DFT results

DFT-r2SCAN predicts that BiTeO (I4/mmm, tetragonal) (with the lattice vectors of BiSeO) has a mean nearest-neighbour (NN) spacing of 2.425 angstrom and a mean radius of the first coordination shell around the tellurium site of 2.611 angstrom.

DFT-r2SCAN gives Hf2Na2O5 (C2/m, monoclinic) ([100] axis strained by +1.5%, remaining dimensions unchanged) a mean nearest-neighbour (NN) spacing of 2.017 angstrom, a shortest O–X distance (X in the first shell) of 1.875 angstrom and a longest O bond length in the first coordination shell of 2.625 angstrom.

DFT-r2SCAN predicts that NiCoZrHf (Amm2, orthorhombic) ((001) plane strained biaxially by +2%, remaining dimensions unchanged) has a mean nearest-neighbour (NN) spacing of 2.669 angstrom, a shortest Zr–X distance (X in the first shell) of 2.694 angstrom and a longest Zr bond length in the first coordination shell of 2.727 angstrom.

DFT-r2SCAN gives Hf2Ge (I4/mcm, tetragonal) ((001) plane strained biaxially by -3%, remaining dimensions unchanged) a mean nearest-neighbour (NN) spacing of 2.719 angstrom, a shortest Hf–X distance (X in the first shell) of 2.759 angstrom and a longest Hf bond length in the first coordination shell of 3.427 angstrom.

DFT-r2SCAN predicts that Ba2LaNbO6 (C2/m) (+2% uniaxial strain along [010], other dimensions held) has a mean nearest-neighbour (NN) spacing of 2.189 angstrom, a shortest Nb–X distance (X in the first shell) of 2.005 angstrom and a longest Nb bond length in the first coordination shell of 2.017 angstrom.

DFT-r2SCAN predicts that cubic zirconium mononitride (+2.25% shear deformation between [001] and [110]) has a mean nearest-neighbour (NN) spacing of 2.293 angstrom, a shortest N–X distance (X in the first shell) of 2.293 angstrom and a longest N bond length in the first coordination shell of 2.293 angstrom.

DFT-r2SCAN gives Na2MgHgF6 (R3) (+1% uniaxial strain along [1-100], other dimensions held) a mean nearest-neighbour (NN) spacing of 2.078 angstrom, a shortest Na–X distance (X in the first shell) of 2.231 angstrom and a longest Na bond length in the first coordination shell of 2.388 angstrom.

DFT-r2SCAN gives Sn2Au (R-3m, rhombohedral) (+0.75% shear deformation between [11-20] and [0001]) a mean nearest-neighbour (NN) spacing of 2.893 angstrom, a shortest Sn–X distance (X in the first shell) of 2.893 angstrom and a longest Sn bond length in the first coordination shell of 3.450 angstrom.

DFT-r2SCAN predicts that HfZrZnIn (P4mm) (on the lattice of HfTiZnIn) has a mean nearest-neighbour (NN) spacing of 2.853 angstrom and a Zr-site bond length averaged over the 12 nearest neighbours of 2.972 angstrom.

DFT-r2SCAN predicts that Ru5Ti3 (P-6m2, hexagonal) (with the lattice vectors of Mo3Ru5) has a mean nearest-neighbour (NN) spacing of 2.660 angstrom and a Ti-site bond length averaged over the 12 nearest neighbours of 2.734 angstrom.

DFT-r2SCAN predicts that SnAg4Sb (P4/mmm, tetragonal) ((110) plane strained biaxially by +1.5%, remaining dimensions unchanged) has a mean nearest-neighbour (NN) spacing of 2.879 angstrom, a shortest Sn–X distance (X in the first shell) of 2.871 angstrom and a longest Sn bond length in the first coordination shell of 3.074 angstrom.

DFT-r2SCAN gives germanium oxide (Pna21, orthorhombic) (+0.5% uniaxial strain parallel to [100]) (remark: doubtful: two programs disagree under PBEsol) a mean nearest-neighbour (NN) spacing of 1.742 angstrom, a shortest O–X distance (X in the first shell) of 1.742 angstrom and a longest O bond length in the first coordination shell of 1.748 angstrom.

DFT-r2SCAN gives TaTe4 (P4/mcc) (+2.25% shear strain between [110] and [001]) a mean nearest-neighbour (NN) spacing of 2.885 angstrom, a shortest Ta–X distance (X in the first shell) of 2.885 angstrom and a longest Ta bond length in the first coordination shell of 2.897 angstrom.

Experimentally, Mn3B4 (Immm) has a = 2.96, b = 3.032, c = 12.86 Å (diffraction, on the paper's own axes). DFT-r2SCAN predicts that Mn3B4 (Immm) has a mean nearest-neighbour (NN) spacing of 1.935 angstrom, an a-axis length of 2.943 angstrom, a b-axis length of 3.003 angstrom, a c lattice constant of 12.88 angstrom and an average distance between Mn and its 6 nearest neighbours of 2.208 angstrom.

r2SCAN+D3(BJ) predicts that AuNCO (Cmcm, orthorhombic) (with the lattice vectors of AgNCO) has a mean nearest-neighbour (NN) spacing of 1.407 angstrom and an Au-site bond length averaged over the 2 nearest neighbours of 2.042 angstrom.

DFT-PBEsol gives Ga2PtLi (Fm-3m, cubic) (with the lattice vectors of LiPtAl2) a mean nearest-neighbour (NN) spacing of 2.614 angstrom and a Ga-site bond length averaged over the 8 nearest neighbours of 2.614 angstrom.

DFT-r2SCAN gives GaZr3 (Pm-3m, cubic) (with the lattice vectors of Zr3Sn) a mean nearest-neighbour (NN) spacing of 3.159 angstrom and a Ga-site bond length averaged over the 12 nearest neighbours of 3.159 angstrom.

DFT-r2SCAN predicts that V2In (I4/mmm) (-3% biaxial strain in the (001) plane, other dimensions held) has a mean nearest-neighbour (NN) spacing of 2.569 angstrom, a shortest In–X distance (X in the first shell) of 2.835 angstrom and a longest In bond length in the first coordination shell of 3.089 angstrom.

DFT-r2SCAN gives AuCuPd2V6 (Amm2, orthorhombic) ([001] axis strained by -3%, remaining dimensions unchanged) a mean nearest-neighbour (NN) spacing of 2.552 angstrom, a shortest Cu–X distance (X in the first shell) of 2.612 angstrom and a longest Cu bond length in the first coordination shell of 3.098 angstrom.

DFT-r2SCAN gives B2 AuMg (Pm-3m) (+2.25% biaxial strain in the (001) plane, other dimensions held) a mean nearest-neighbour (NN) spacing of 2.876 angstrom, a shortest Au–X distance (X in the first shell) of 2.876 angstrom and a longest Au bond length in the first coordination shell of 2.876 angstrom.

DFT-r2SCAN gives In4P3Bi (P-43m, cubic) (with the lattice vectors of In4As3Bi) a mean nearest-neighbour (NN) spacing of 2.694 angstrom and a P-site bond length averaged over the 4 nearest neighbours of 2.669 angstrom.

DFT-r2SCAN gives 3C-carborundum (+1.5% shear deformation between [110] and [001]) a mean nearest-neighbour (NN) spacing of 1.877 angstrom, a shortest C–X distance (X in the first shell) of 1.877 angstrom and a longest C bond length in the first coordination shell of 1.895 angstrom.

DFT-HSE06 predicts that Al3NP2 (P3m1, trigonal) ((0001) plane strained biaxially by -3%, remaining dimensions unchanged) has a mean nearest-neighbour (NN) spacing of 2.093 angstrom, a shortest Al–X distance (X in the first shell) of 1.876 angstrom and a longest Al bond length in the first coordination shell of 2.313 angstrom.

DFT-r2SCAN gives Rh5Nb (Cmmm, orthorhombic) ((001) plane strained biaxially by +2.4%, remaining dimensions unchanged) a mean nearest-neighbour (NN) spacing of 2.734 angstrom, a shortest Nb–X distance (X in the first shell) of 2.742 angstrom and a longest Nb bond length in the first coordination shell of 2.765 angstrom.